Calculated properties

Task: estimate the r2SCAN result for orthorhombic Sr₂Si.
Answer: calculated density 3.37 g/cm3, formation energy ΔEcp relative to the most competing phases -35 meV/atom and energy of cohesion 3.22 eV per atom

Q: What does r2SCAN give for CsKO [Cmcm]?
A: The calculated density is 4.09 g/cm3, the formation energy ΔEcp relative to the most competing phases is 119 meV/atom and the energy of cohesion is 2.48 eV per atom.

Q: What does PBE give for YRu2P2 [I4/mmm]?
A: The total magnetic moment per atom is 0.00 Bohr magnetons per atom.

Q: What does PBE give for CaY2Se4 [I-42d]?
A: The shear modulus of elasticity is 29 GPa and the tensile modulus is 74 GPa.

Task: estimate the r2SCAN result for Na₂BaVTe₄ [P4̄2₁c].
Answer: formation enthalpy -1.06 eV per atom

Task: estimate the PBE result for Sc₂OS [P6₃/mmc].
Answer: formation enthalpy -2.32 eV per atom

Task: estimate the r2SCAN result for BaIn2 [P6/mmm].
Answer: shear modulus of elasticity 21 GPa and tensile modulus 52 GPa

Task: estimate the r2SCAN+rVV10 result for YInTe₂ [R3m].
Answer: average volume per atom 33.7 A^3/atom

Q: What does HSE06 give for Rb₂BaCr₂O₈ [R3̄m]?
A: The calculated VBM–CBM gap is 4.46 eV.

Q: What does r2SCAN+U give for Ba₂V₃HP₆O₂₂ [P1̄] (remark: the magnetic order is undecided)?
A: The total magnetic moment per atom is 0.18 Bohr magnetons per atom.

Q: What does PBE give for Cs₂BaI₄ [Imma]?
A: The formation enthalpy is -1.66 eV per atom.

Task: estimate the PBE result for V₃RuP₄ [Cmce].
Answer: calculated density 5.82 g/cm3, formation energy ΔEcp relative to the most competing phases 40 meV/atom, energy of cohesion 5.35 eV per atom and total density of states (TDOS) at EF 0.54 per eV per atom

Task: estimate the r2SCAN result for Rb2TlAl3F12 [R-3m] (no spin).
Answer: formation enthalpy -3.50 eV per atom

Task: estimate the HSE06 result for Li₃RuO₄ [P2/c].
Answer: electronic band gap at the HSE06 level 2.82 eV

Task: estimate the r2SCAN result for CsCl-type MgAu.
Answer: total magnetic moment per atom 0.00 Bohr magnetons per atom

Q: What does r2SCAN+rVV10 give for NaC₇ [P2/m]?
A: The formation enthalpy is 0.04 eV per atom.

Q: What does r2SCAN give for BaPb₂Bi [P4/mmm]?
A: The calculated density is 9.35 g/cm3, the formation energy ΔEcp relative to the most competing phases is 53 meV/atom, the energy of cohesion is 2.99 eV per atom and the total density of states (TDOS) at EF is 0.63 per eV per atom.

Task: estimate the r2SCAN result for gamma-TiFeH₂ [Cmmm] (no spin).
Answer: average volume per atom 7.3 A^3/atom
Measurements on TiFeH2 (P2/m) find a volume of 7.78 Å³/atom (diffraction).

Q: What does r2SCAN+rVV10 give for Rb2Mn3Te4 [C222]?
A: The calculated density is 4.79 g/cm3, the formation energy ΔEcp relative to the most competing phases is 5 meV/atom and the energy of cohesion is 3.36 eV per atom.

Q: What does PBE give for GaAsO₄ [I4₁md]?
A: The average volume per atom is 10.0 A^3/atom.
Measurements on GaAsO4 (P3121) find a volume of 13.63 Å³/atom (293 K, diffraction).

Task: estimate the r2SCAN result for NbFeB [P-62m].
Answer: calculated density 7.94 g/cm3, formation energy ΔEcp relative to the most competing phases 62 meV/atom, energy of cohesion 6.27 eV per atom and total density of states (TDOS) at EF 0.40 per eV per atom

Task: estimate the r2SCAN result for ZrSiP₂N₆ [C2/c].
Answer: calculated minimum direct energy gap 2.95 eV

Task: estimate the r2SCAN result for Ti₅Be₂B₄ [P4̄m2].
Answer: formation enthalpy -0.67 eV per atom

Task: estimate the HSE06 result for BiAuS₂ [P2₁/m].
Answer: calculated VBM–CBM gap 1.65 eV